Calculated properties

## NiCu2Al (space group No. 10)
DFT-PBE results
remark: without LO-TO splitting
highest zone-center phonon: 316 cm⁻¹

## ScAuO2 (space group P63/mmc), on the lattice of ScAgO2
DFT-PBEsol results
hole mass (harmonic mean over directions): 0.587 m_e

## Mg3Sb2 (space group No. 164), at 2 GPa
DFT (LDA) results
volume: 23.9 Å³ per atom
experiment: Mg3Sb2 (P-3m1) at ambient pressure: volume = 26.18 Å³/atom (diffraction)

## Li2AuSn (space group No. 216), at 16 GPa
DFT-PBEsol results
remark: without LO-TO splitting
highest zone-center phonon: 428 cm⁻¹